Computed values

crystal & symmetry & case & method & remark & result & lab value \\
\hline
cubic SrTiO3 & Pm-3m & - & DFT-PBE & - & atomic volume 12.3 Å³ per atom & volume 11.85 Å³/atom (diffraction) \\
Ti$_2$YScO$_6$ & P3m1 & - & SevenNet-0 (machine-learned potential) & - & atomic volume 11.4 Å³ per atom & - \\
RuCoGeSi & P4mm & at the lattice parameters of RuIrGeSi & DFT-PBEsol & - & average nearest-neighbor distance ⟨d$_{NN}$⟩ 2.534 angstrom; average distance from the Co site to its 13 nearest neighbors 2.695 angstrom & - \\
YLuSi$_2$O$_7$ & C2 & - & DFT-PBEsol & - & electron effective mass m* 0.48 m0 & - \\
galena (lead(II) sulfide) & - & - & PET-MAD-S 1.6 (machine-learned potential) & - & K$_0$ 57 GPa & bulk modulus 62.2 GPa (galena, single crystal, 298 K, from single-crystal elastic constants) \\
ordered Mg$_{0.5}$Zn$_{0.5}$O & Pmn2$_1$ & uniaxially strained by -1% along [010] & DFT-PBE & - & calculated E$_g$^dir 1.811 eV & Mg0.5Zn0.5O (alloy, P63mc): band gap 4.5 eV (film) \\
stannous oxide (SnO) & - & two-dimensional crystal & PBEsol+D3 & - & ionisation energy 5.56 eV & - \\
VGeSn & Fdd2 & - & DFT-PBEsol & - & net magnetization 0.24 Bohr magnetons per atom & - \\
rhodochrosite (manganese(II) carbonate) & - & - & DFT-r2SCAN & - & lattice parameter along the a axis 4.775 angstrom; cell length c 15.51 angstrom; mass density 3.739 g/cc; average nearest-neighbor distance ⟨d$_{NN}$⟩ 1.470 angstrom & a = 4.773, c = 15.642 Å (calcite type), density 3.6992 g/cm³ (rhodochrosite, X-ray) \\
ordered ZrS$_{1.75}$Se$_{0.25}$ & R3m & - & PET-OMat-S (machine-learned potential) & - & E$_{form}$ -1.53 eV atom⁻¹ & - \\
Be$_2$ZnCl$_6$ & C222 & - & DFT-r2SCAN & - & calculated E$_g$^dir 5.517 eV & - \\
ZrSn$_2$S$_3$Se$_3$ & Cm & - & optB88-vdW & doubtful: the gap is so narrow that the bands may be inverted & electron effective mass m* 0.77 m0 & - \\
Au$_2$In & P6$_3$/mmc & - & WC & - & mean density of states in a window of roughly ±0.2 eV centred on E$_F$ 0.244 states/eV per atom & - \\
TaWCN & R3m & - & MACE-MPA-0 (machine-learned potential) & - & E$_{form}$ -0.47 eV atom⁻¹ & - \\
InBP$_2$ & R3m & - & PW91 & - & E$_{form}$ 0.11 eV atom⁻¹ & - \\
Li$_9$P$_2$N & R-3m & (10-10) in-plane biaxial strain of -3% & DFT-PBEsol & - & electron effective mass m* 0.36 m0 & - \\